Measurements on AgAsNa2 (C2221) find a volume of 22.60 Å³/atom (diffraction). Within r2SCAN, AgAsNa₂ [Cmcm, No. 63] is found to have an atomic volume of 22.7 A^3/atom.